Computed values

Compound, Space group, Case, Method, Remark, Result, measured
Ti₃Nb₅N₈, #10, uniaxial strain ε = -1% along [010], optB88-vdW, "doubtful: the average over energy may be far from the value at the Fermi level itself, and can even change the other way", DOS within ~0.4 eV of EF 0.448 states/eV per atom, -
TiHfCr₂N₄, #10, -, TPSS, doubtful, magnetic moment 0.51 μ_B/atom, -
WZ indium arsenide, -, -, GFN1-xTB (tight binding), without LO-TO splitting, top zone-centre optical mode 232 cm-1, "InAs (P63mc): highest zone-centre phonon = 217.2 cm⁻¹ (nanostructure, 78 K, Raman scattering)"
Pt₃Se₂Te₄, #12, "C2/m-ordered, unlike-pair fraction 39%", MACE-MPA-0 (machine-learned potential), doubtful: it includes the strain energy of another functional's geometry, ΔEf -0.39 eV atom⁻¹, -
Ge2SbGaTe5, P3m1, -0.75% biaxial strain in the (0001) plane, rev-vdW-DF2, -, DOS within ~0.2 eV of EF 0.324 states/eV per atom, -
Pb₂CGe, #8, -, DFT-PBE, -, ρ 8.053 g/cm³; nearest-neighbor distance averaged over all atoms 2.452 Å; unit-cell parameter a 13.77 Å; unit cell dimension b 4.079 Å; lattice constant c 7.429 Å; interaxial angle β in the conventional cell 99.30 deg, -
Li2MgCd, Fm-3m, -, DFT-PBEsol, -, ΔEf -0.20 eV atom⁻¹, -
BiTeCl (bismuth tellurochloride), #186, uniaxial strain ε = +0.75% along [0001], MACE-MPA-0+D3(BJ) (machine-learned potential), -, strain energy Es 0.134 meV atom⁻¹; uniaxial stress (tension positive) 0.171 GPa, -
Ni₂Pt₂SiGe₃, #6, under biaxial strain of +1.5% in the (010) plane, DFT-r2SCAN, -, unit-cell parameter a 5.561 Å; unit cell dimension b 3.517 Å; lattice constant c 6.073 Å; ρ 10.54 g/cm³; nearest-neighbor distance averaged over all atoms 2.402 Å; shortest center-to-vertex distance in the Si coordination polyhedron 2.329 Å, -
GaN (gallium nitride), -, uniaxial strain ε = +2% along [11̄00], DFT-PBE, -, calculated smallest direct gap 1.807 eV, unstrained GaN (P63mc): band gap = 3.39 eV (bulk)
FePtNi, Imm2, -, LAK, -, magnetic moment 1.41 μ_B/atom, -
WSTe, #186, -, PBE+D3(BJ), -, calculated smallest direct gap 1.472 eV, -